Computed values

Compound	Symmetry	Case	Method	Remark	Magnetic moment [μB/atom]	expt.
lutetium zinc iron oxide LuZnFeO4	R3m	-	DFT (r2SCAN)	-	0.70	-
Rh-Co compound RhCo	R-3m	-	DFT-PBE	-	0.00	-
skutterudite EuOs4Sb12	-	-	DFT (r2SCAN)	-	0.33	saturation moment per atom 0.353 μB (filled skutterudite, single crystal, printed per Eu)
Cu2Sb-type manganese aluminum germanide	-	under uniaxial strain of -3% in the [001] direction	DFT-PBEsol	-	0.55	unstrained MnAlGe (Cu2Sb type, P4/nmm): saturation moment per atom 0.567 μB (spontaneous moment)
WFe2Al	Fm-3m	-	DFT (r2SCAN)	not the ground state	0.23	-
titanium tantalum niobium oxide Ti2TaNbO8	C2/m	-	PBE+U	-	0.07	-
RhCo3	Cmmm	+1.6% biaxial strain in the (010) plane	revPBE	-	1.48	-
Ru2IrCo	P3m1	-	DFT (r2SCAN)	-	0.51	-
vanadium niobium oxide VNbO4	Cmmm	at a pressure of 16 GPa	PBE+U	-	0.30	-
cubic lanthanum ferrite	-	at a pressure of 2 GPa	hybrid DFT (HSE06)	-	1.00	LaFeO3 (orthorhombic perovskite, Pnma) at ambient pressure: saturation moment per atom 0.0088 μB (single crystal, in a saturating field, weak ferromagnetic moment of canted antiferromagnet)
Na4VF7	P1	-	PBE+U	-	0.17	-
Co-Ag-Cu compound Co4AgCu3	I4/mmm	under uniaxial strain of +1.6% in the [001] direction	DFT-PBE	-	0.89	-
iron telluride (FeTe)	Cmme	-	HSE03	-	0.00	-
Fe2Mo	P63/mmc	+1% uniaxial strain along [11-20]	DFT-PBE	doubtful	0.37	-
calcium iridate (CaIrO3)	Cmcm	biaxially strained by +1% in the (001) plane	RPBE	-	0.10	unstrained CaIrO3 (Cmcm): saturation moment per atom 0.008 μB (polycrystal, 5 K, SQUID magnetometry)
VFe3P4O16	Pm	-	PBE+U	-	0.12	-
iron bismuth chloride FeBiCl	Pmn2_1	-	DFT (r2SCAN)	-	0.93	-
Cr-Al-Sn compound Cr2AlSn2	Cmce	-	DFT-PBE	-	0.00	-
magnesium manganese telluride MgMnTe2	P-4m2	under uniaxial strain of +1.2% in the [001] direction	DFT (r2SCAN)	-	0.00	-
CdI2-type iron(II) bromide	-	-	vdW-DF	-	1.33	saturation moment per atom 1.416 μB (in a saturating field, 4.2 K, magnetization above the metamagnetic transition at 3.15 T)
calcium manganese silicide CaMnSi	P4/nmm	under uniaxial strain of +0.75% in the [001] direction	DFT (r2SCAN)	-	0.81	-
lead nickel chloride PbNiCl4	C2/m	biaxially strained by -1.5% in the (100) plane	DFT-PBE	-	0.33	-
CrFe11Si4	R-3m	-	DFT-PBE	-	0.80	-
magnesium cadmium cobalt oxide MgCdCo4O6	P3m1	-	PW91	-	1.00	-
Fe2OSe	R-3m	with the lattice vectors of Cd2OSe	revPBE	-	1.89	-
barium strontium chromium oxide BaSrCr2O6	Fm-3m	biaxially strained by +1% in the (001) plane	DFT-PBEsol	-	0.00	-
Ta2Cr3NbC6	Pmmm	+1.5% uniaxial strain along [010]	DFT-PBEsol	-	0.53	-
titanium vanadium niobium oxide TiV2NbO8	Pmmm	under uniaxial strain of +1.6% in the [100] direction	DFT (LDA)	-	0.23	-
VPbSSe3	P3m1	with the lattice vectors of VSnSSe3	DFT (LDA)	-	0.15	-
CuCrS2	R-3m	-3% uniaxial strain along [0001], other dimensions held	DFT-PBEsol	-	0.00	-
BaSrV2O6	P-6m2	on the lattice of BaSrMn2O6	DFT-PBEsol	-	0.07	-
manganese nickel tin germanide Mn5NiSnGe	Amm2	under uniaxial strain of -1% in the [001] direction	DFT-PBE	-	1.11	-